Computed values

Ba4Cu3TeO12 (R-3m, #166)
functional: r2SCAN
total magnetic moment per atom: 0.0 μB per atom

NaSi2BO6 (P-1)
functional: r2SCAN
total magnetic moment per atom: 0.0 μB per atom

Ba2ZnP2 (Ibam)
functional: PBE
total magnetic moment per atom: 0.0 μB per atom

HoPt4Sb (F-43m)
functional: r2SCAN
remark: 4f moments left out
total magnetic moment per atom: 0.0 μB per atom

NiPdP4 (P21/c)
functional: r2SCAN
total magnetic moment per atom: 0.0 μB per atom

S4I (P21/m, #11)
functional: r2SCAN+D4
total magnetic moment per atom: 0.0 μB per atom

In3NbTe4 (I-43m, #217)
functional: r2SCAN
total magnetic moment per atom: 0.0 μB per atom

Tl4TbTe5 (R-3m, #166)
functional: r2SCAN+rVV10
remark: 4f moments left out
total magnetic moment per atom: 0.0 μB per atom

NaLi2In3Sn3 (Imm2, #44)
functional: r2SCAN
total magnetic moment per atom: 0.0 μB per atom

BaRuSbF (P4/mmm, #123)
functional: r2SCAN
total magnetic moment per atom: 0.0 μB per atom

TiGeO4 (I41md)
functional: r2SCAN
total magnetic moment per atom: 0.0 μB per atom

tetragonal Cr2B
functional: PBE
total magnetic moment per atom: 0.0 μB per atom

Sr2CrMn2P3 (P3m1, #156)
functional: r2SCAN
total magnetic moment per atom: 0.0 μB per atom

BaTaF7 (R3)
functional: PBE
total magnetic moment per atom: 0.0 μB per atom

CaO4H4(O2) (P-1, #2)
functional: r2SCAN
total magnetic moment per atom: 0.0 μB per atom

KBaPdAs (Pnma, #62)
functional: r2SCAN
total magnetic moment per atom: 0.0 μB per atom

TlGaSe2 (I4/mcm, #140)
functional: r2SCAN+rVV10
total magnetic moment per atom: 0.0 μB per atom

CuNbRe2S4 (P-1, #2)
functional: PBE
total magnetic moment per atom: 0.0 μB per atom

FeO(OH) (Fdd2, #43)
functional: r2SCAN
total magnetic moment per atom: 0.0 μB per atom

TiFeAs (F-43m, #216)
functional: r2SCAN
total magnetic moment per atom: 0.3 μB per atom

BaMgAu (Pnma, #62)
functional: PBE
total magnetic moment per atom: 0.0 μB per atom

CsLi3ICl3 (P-62c)
functional: PBE
total magnetic moment per atom: 0.0 μB per atom

Li2Yb3MgSn3 (P-6m2, #187)
functional: r2SCAN
total magnetic moment per atom: 0.0 μB per atom

SrAgSi (P-6m2, #187)
functional: r2SCAN
total magnetic moment per atom: 0.0 μB per atom

LiGeSbO4 (P21, #4)
functional: r2SCAN+U
total magnetic moment per atom: 0.0 μB per atom

CsBe3SeI5 (C2221, #20)
functional: r2SCAN+rVV10
total magnetic moment per atom: 0.0 μB per atom

Ba4NI4Cl (I222, #23)
functional: r2SCAN+rVV10
total magnetic moment per atom: 0.0 μB per atom

MnNiSi (P63/mmc, #194)
functional: r2SCAN
total magnetic moment per atom: 0.0 μB per atom
experiment: MnNiSi (Pnma): saturation moment per atom = 0.8733 μB (saturation magnetization)

Zr4NiBi2 (I4/mcm, #140)
functional: PBE
total magnetic moment per atom: 0.0 μB per atom

MnCrF3 (Pm-3m, #221)
functional: r2SCAN+U
total magnetic moment per atom: 0.0 μB per atom

Na7Mn2Cl8F3 (R-3m)
functional: r2SCAN+U
total magnetic moment per atom: 0.0 μB per atom

TiSiP2N6 (C2/c, #15)
functional: r2SCAN
total magnetic moment per atom: 0.0 μB per atom